{"compound": "Ca1 Fe1 Sn1", "space_group": "P4/nmm", "method": "DFT-LDA", "remark": "doubtful: it relaxed to a cell whose proportions differ from the given one's by over 8%", "density of states within about 0.2 eV of the Fermi energy [states/eV per atom]": 0.820, "largest local magnetic moment (spin contribution) [μB]": 0.000}
{"compound": "Co4 Pd4 Pt1", "space_group": "I4/mmm", "method": "r²SCAN", "density of states within about 0.2 eV of the Fermi energy [states/eV per atom]": 0.699, "spin polarisation near the Fermi level [%]": -47.80, "largest local magnetic moment (spin contribution) [μB]": 2.095}
{"compound": "W5Ta", "space_group": "P4/mmm", "method": "rMS-RPBEl", "density of states within about 0.2 eV of the Fermi energy [states/eV per atom]": 0.394}
{"compound": "Au2 Bi1 Sr2", "space_group": "Cmmm", "method": "GGA-PBEsol", "density of states within about 0.2 eV of the Fermi energy [states/eV per atom]": 0.277}
{"compound": "Al1 Bi1 Ga1 N1", "space_group": "Pmn2₁", "method": "HSE06+D3(BJ)", "density of states within about 0.2 eV of the Fermi energy [states/eV per atom]": 0.252}
{"compound": "ordered Mg₀.₅Hg₀.₅Se", "space_group": "C2/m", "method": "DFT-LDA", "density of states within about 0.2 eV of the Fermi energy [states/eV per atom]": 0.260}
{"compound": "Cr4Al3", "space_group": "I4/mmm", "system": "+0.8% biaxial strain in the (001) plane", "method": "TASK", "remark": "doubtful", "density of states within about 0.2 eV of the Fermi energy [states/eV per atom]": 0.437, "spin polarisation near the Fermi level [%]": 25.02, "largest local magnetic moment (spin contribution) [μB]": 3.190}
{"compound": "Cu4 Ge1 La2 Sb3", "space_group": "P4̄m2", "method": "DFT-LDA", "remark": "doubtful", "density of states within about 0.2 eV of the Fermi energy [states/eV per atom]": 0.248}
{"compound": "C1 Ca2 Fe2 Pb2", "space_group": "C2/m", "system": "-4.5% biaxial strain in the (001) plane, other dimensions held", "method": "r²SCAN", "density of states within about 0.2 eV of the Fermi energy [states/eV per atom]": 0.503, "energy difference ΔE with respect to the unstrained lattice [meV per atom]": 43.84, "average in-plane stress (tensile positive) [GPa]": -8.284}
{"compound": "Mo1 Pt1 W2", "space_group": "R3̄m", "method": "HSE", "density of states within about 0.2 eV of the Fermi energy [states/eV per atom]": 0.646, "Fermi velocity averaged over the Fermi surface [10⁵ m/s]": 5.079}
{"compound": "Ca1 Ir1 La1 Zn1", "space_group": "Amm2", "method": "GGA-PBEsol", "density of states within about 0.2 eV of the Fermi energy [states/eV per atom]": 0.697, "Fermi velocity averaged over the Fermi surface [10⁵ m/s]": 3.479, "G_H [GPa]": 26.55, "Hill Young's modulus E_H [GPa]": 69.85, "polycrystalline Poisson's ratio ν (Hill average)": 0.315, "longitudinal sound velocity v_l (polycrystalline) [km/s]": 3.588}
{"compound": "Ag1 In2 Ni3 Zr2", "space_group": "P4̄m2", "method": "r²SCAN", "density of states within about 0.2 eV of the Fermi energy [states/eV per atom]": 0.632}
{"compound": "C4 Si2 V1 W1", "space_group": "P3m1", "system": "on the lattice of NbWSi2C4", "method": "WC", "density of states within about 0.2 eV of the Fermi energy [states/eV per atom]": 0.350}
{"compound": "AgAl2S4", "space_group": "P-42m", "system": "+0.5% biaxial strain in the (001) plane", "method": "BLYP", "density of states within about 0.2 eV of the Fermi energy [states/eV per atom]": 0.724, "energy difference ΔE with respect to the unstrained lattice [meV per atom]": 0.261, "average in-plane stress (tensile positive) [GPa]": 0.371}
{"compound": "Hf8 Zn1", "space_group": "I4/mmm", "method": "GAM", "density of states within about 0.2 eV of the Fermi energy [states/eV per atom]": 0.962}
{"compound": "Ga1 Ni1 Ta1", "space_group": "Cmcm", "method": "HSE", "density of states within about 0.2 eV of the Fermi energy [states/eV per atom]": 0.267}
{"compound": "Ba2 Ir1 O6 Pt1", "space_group": "Fm3̄m", "method": "MS0", "density of states within about 0.2 eV of the Fermi energy [states/eV per atom]": 1.121}
{"compound": "ordered Sn₂BTe₀.₅Se₀.₅", "space_group": "P6̄m2", "system": "on the lattice of Sn4C2TeSe", "method": "DFT-LDA", "density of states within about 0.2 eV of the Fermi energy [states/eV per atom]": 0.309}
{"compound": "BaMn2Al2", "space_group": "I4/mmm", "system": "on the lattice of BaMn2Sn2", "method": "optB86b-vdW", "density of states within about 0.2 eV of the Fermi energy [states/eV per atom]": 1.497, "largest local magnetic moment (spin contribution) [μB]": 3.546}
{"compound": "Nb2 V2 W1", "space_group": "R3̄m", "system": "on the lattice of V2WMn2", "method": "GGA-PBEsol", "density of states within about 0.2 eV of the Fermi energy [states/eV per atom]": 0.918, "G_H [GPa]": 80.62, "Hill Young's modulus E_H [GPa]": 228.0, "c11 [GPa]": 540.2, "c12 [GPa]": 383.8, "c13 [GPa]": 395.6}
{"compound": "In1 Te1", "space_group": "Fm3̄m", "system": "-2% uniaxial strain along [110]", "method": "r²SCAN+D3(BJ)", "density of states within about 0.2 eV of the Fermi energy [states/eV per atom]": 0.454, "Fermi velocity averaged over the Fermi surface [10⁵ m/s]": 9.912, "energy difference ΔE with respect to the unstrained lattice [meV per atom]": 2.221, "longitudinal stress in uniaxial tension (+) or compression (−) [GPa]": -1.077}
{"compound": "Np1 P1", "space_group": "P6₃/mmc", "method": "r²SCAN-L", "remark": "doubtful: it relaxed to a cell whose proportions differ from the given one's by over 8%", "density of states within about 0.2 eV of the Fermi energy [states/eV per atom]": 0.421, "Fermi velocity averaged over the Fermi surface [10⁵ m/s]": 1.314, "spin polarisation near the Fermi level [%]": 98.67, "largest local magnetic moment (spin contribution) [μB]": 3.872, "E − E_rocksalt [meV per atom]": 67.26, "lab value": "Np1 P1 (Fm-3m): ordered moment = 2.2 μB (for Np)"}
{"compound": "Fe1 Ge1 Mn1", "space_group": "P6₃/mmc", "method": "WC", "density of states within about 0.2 eV of the Fermi energy [states/eV per atom]": 0.728, "spin polarisation near the Fermi level [%]": 0.21, "largest local magnetic moment (spin contribution) [μB]": 2.180}
{"compound": "C1 Se2 Sn6", "space_group": "C2/m", "method": "r²SCAN", "density of states within about 0.2 eV of the Fermi energy [states/eV per atom]": 0.325}
{"compound": "Ag2 Au1 Se2", "space_group": "C2/m", "method": "HSE", "density of states within about 0.2 eV of the Fermi energy [states/eV per atom]": 0.129}
{"compound": "Ir1 Sn2", "space_group": "Fm3̄m", "system": "+1.6% biaxial strain in the (001) plane", "method": "HSEsol", "density of states within about 0.2 eV of the Fermi energy [states/eV per atom]": 0.359, "Fermi velocity averaged over the Fermi surface [10⁵ m/s]": 8.680}
{"compound": "Ge1 Si1 Ti1", "space_group": "Fdd2", "system": "+2% uniaxial strain along [100]", "method": "LAK", "density of states within about 0.2 eV of the Fermi energy [states/eV per atom]": 0.326}
{"compound": "CdPt5Pd2", "space_group": "I4/mmm", "system": "+1.8% shear strain between [001] and [100]", "method": "HISS", "density of states within about 0.2 eV of the Fermi energy [states/eV per atom]": 0.584, "tangential stress [GPa]": 1.089}
{"compound": "β-MoGe2", "space_group": "I4/mmm", "method": "WC", "density of states within about 0.2 eV of the Fermi energy [states/eV per atom]": 0.242, "Fermi velocity averaged over the Fermi surface [10⁵ m/s]": 3.963}
{"compound": "Al1 Y1", "space_group": "Cmcm", "method": "HSE", "remark": "doubtful: it relaxed to a cell whose proportions differ from the given one's by over 8%", "density of states within about 0.2 eV of the Fermi energy [states/eV per atom]": 0.773, "Fermi velocity averaged over the Fermi surface [10⁵ m/s]": 3.848, "G_H [GPa]": 23.39, "Hill Young's modulus E_H [GPa]": 58.40, "polycrystalline Poisson's ratio ν (Hill average)": 0.249, "longitudinal sound velocity v_l (polycrystalline) [km/s]": 4.258}
{"compound": "Ni1 Pd1 Pt1 Si2", "space_group": "Pmc2₁", "method": "GGA-PBEsol", "density of states within about 0.2 eV of the Fermi energy [states/eV per atom]": 0.148}
{"compound": "Ag1 Pd4 Re1", "space_group": "Pmmm", "method": "GGA-PBEsol", "density of states within about 0.2 eV of the Fermi energy [states/eV per atom]": 0.681}